Simulation summary

formula; symmetry; case; functional; remark; result; experiment
PbZn3Se2Te2; Pm; -; r2SCAN; -; mean electron mass 0.30 electron masses; -
CdF₂; -; ultrathin sheet; PET-MAD-S 1.6 (machine-learned potential); without LO-TO splitting; top optical phonon 338 cm⁻¹; -
PtMn₃; Pm3̄m; -; rVV10; not the ground state; volume 12 Å³ per atom; volume = 14.08 Å³/atom (diffraction)
ordered Sc₀.₇₅In₀.₂₅N; C2/m; C2/m-ordered, unlike-pair fraction 38%; PBE; -; energy of formation -1.3 eV per atom; -
Ge3Si3N8; P-6; -1% biaxial strain in the (0001) plane; PET-OMAD-S (machine-learned potential); -; "energy relative to the unstrained cell 3.167 meV/atom; mean in-plane stress, positive in tension -4.497 GPa"; -
GaSe; -; ultrathin sheet; GLLB-SC; -; calculated band gap 3.0 eV; -
LaAl₃C₃; P6₃/mmc; (0001)-plane biaxial strain: +2.4%; SevenNet-0 (machine-learned potential); -; volume 14 Å³ per atom; -
WMoS2Se2; P3m1; at 1 GPa; WC; -; calculated smallest direct gap 1.212 eV; WMoS2Se2 (alloy, P63/mmc): optical gap = 1.74 eV (nanostructure, UV-Vis absorbance)